Simulation summary

DFT-PBE run on DyPdGe2 in Immm finished: V/N = 19.6 Å^3/atom
DFT-r2SCAN run on HfTi8C in R3m finished: V/N = 16.6 Å^3/atom
r2SCAN+U run on Li2FeO3 in C2/c finished: V/N = 8.3 Å^3/atom
r2SCAN+U run on BaFeSi2O6 in C2/c finished: V/N = 12.5 Å^3/atom
r2SCAN+rVV10 run on TiTaO4 in C2/m finished: V/N = 11.2 Å^3/atom
r2SCANh run on NaAl3P2S2 in P-4m2 finished: V/N = 21.8 Å^3/atom
DFT-HSE06 run on NaCu3Se2 in P4/nmm finished: V/N = 17.9 Å^3/atom
r2SCAN+D4 run on Si2H3F5 in R3m finished: V/N = 14.7 Å^3/atom
DFT-r2SCAN run on LaZnSn in P6_3/mmc finished: V/N = 26.3 Å^3/atom
DFT-PBE run on NaY2CoO6 in P21/c finished: V/N = 11.7 Å^3/atom
DFT-r2SCAN run on TaN in I4/mcm finished: V/N = 13.9 Å^3/atom [observed: TaN (P6/mmm): volume 11.28 Å³/atom (diffraction)]
DFT-PBE run on HfNF in P4/nmm finished: V/N = 13.8 Å^3/atom
DFT-r2SCAN run on YbLuCd2 in Fm-3m finished: V/N = 25.1 Å^3/atom
r2SCAN+rVV10 run on YInTe2 in R-3m finished: V/N = 33.3 Å^3/atom
DFT-PBE run on H3POF6 in R3 finished: V/N = 13.0 Å^3/atom
DFT-r2SCAN run on EuB2 in P6/mmm finished: V/N = 12.8 Å^3/atom
DFT-r2SCAN run on NaZnN in Pmn2_1 finished: V/N = 14.1 Å^3/atom
DFT-r2SCAN run on Gd2CSe in R-3m finished: V/N = 20.9 Å^3/atom
DFT-r2SCAN run on Pb2CdF6 in P31c finished: V/N = 15.0 Å^3/atom
r2SCAN+D3 run on Se in C2/m finished: V/N = 25.7 Å^3/atom [observed: Se (P21/c): volume 29.25 Å³/atom (150 K, diffraction)]
DFT-r2SCAN run on CsLuBiF7 in P1, no spin finished: V/N = 17.8 Å^3/atom
HSE06+D3 run on AuTeI in P21/c finished: V/N = 30.3 Å^3/atom [observed: volume 32.36 Å³/atom (diffraction)]
DFT-r2SCAN run on CaNi2GeSi in I4mm finished: V/N = 15.7 Å^3/atom
r2SCAN+U run on low-temperature orthorhombic La2NiO4 finished: V/N = 13.7 Å^3/atom [observed: volume 13.44 Å³/atom (diffraction)]